Calculated properties

Compound  Symmetry  System  Theory  Remark  Result  observed
MgCd5Se2Te4  P3m1  -  DFT (r2SCAN)  -  E_form -0.7 eV atom⁻¹  -
Y4Si5Ge3  C2  -  optPBE-vdW  -  electronic density of states near the Fermi level (within about 0.4 eV) 0.382 states/eV per atom  -
RhCu6  R-3m  -  MACE-MPA-0 (machine-learned potential)  -  E_form 0.0 eV atom⁻¹  -
Ba4Sr6NiPd  Pmmm  -  MACE-MPA-0 (machine-learned potential)  -  bulk modulus B0 14 GPa  -
ZnHg4S4Se  P1  -  Stillinger-Weber (force field)  -  wavenumber of the lowest-lying optical phonon at the Brillouin zone centre (negative if imaginary) 70.67 cm^-1  -
C10H4Br2N4S4  P21/c  at 1 GPa  r²SCAN+D4  -  atomic volume 14 Å³/atom  C10H4Br2N4S4 (P21/c) at ambient pressure: volume 15.41 Å³/atom (296 K, diffraction)
NbZrN2  C2/m  -  PET-OMat-S (machine-learned potential)  without LO-TO splitting  maximum zone-center phonon frequency (no LO-TO splitting) 525 cm^-1  -
Li2Ba2SbBi  P-6m2  under +3% shear between [0001] and [11-20]  DFT (r2SCAN)  doubtful  electron band mass 0.37 m₀  -
NbRhCo4  F-43m  spins parallel  DFT-PBEsol  doubtful  electronic density of states near the Fermi level (within about 0.2 eV) 1.606 states/eV per atom  -
bismuthinite (bismuth sulfide)  Pnma  -3% [001] uniaxial strain, lateral dimensions fixed  M06  -  theoretical Eg^dir 2.749 eV  Bi2S3 (Pnma): smallest direct gap 1.7 eV (electrodeposited film)
Pb4H6Cl10Si4  P-1  -1.2% uniaxial strain along [100]  GLLB-SC  doubtful  hole eff. mass (directional harmonic avg.) 6.694 m₀  -
Ce2FeGe4  Amm2  +1% uniaxial strain along [100]  MACE-MPA-0 (machine-learned potential)  -  strain energy 0.697 meV per atom; uniaxial normal stress (compression negative) 1.109 GPa  -
Ca2SnGeO6  I4/m  -  hybrid DFT (HSE06)  -  strong-absorption onset (α = 10 μm⁻¹) 5.332 eV; 589 nm reflectivity 9.356 %; optical constant n at 589 nm 1.881; k at 589 nm 0.000; optical constant n at 193 nm 2.096; k at 193 nm 0.237  -
HfTi2PdNi3P4  Pm  -1% equibiaxial strain in (001)  SCAN  -  electronic density of states near the Fermi level (within about 0.4 eV) 0.328 states/eV per atom  -
TaWS2Te2  P3m1  -3.6% equibiaxial strain in (0001)  r²SCAN+D3(BJ)  -  atomic volume 21 Å³/atom  -
CrIr7  Fm-3m  +3% equibiaxial strain in (111)  MS-PBEl  -  atomic volume 14 Å³/atom  -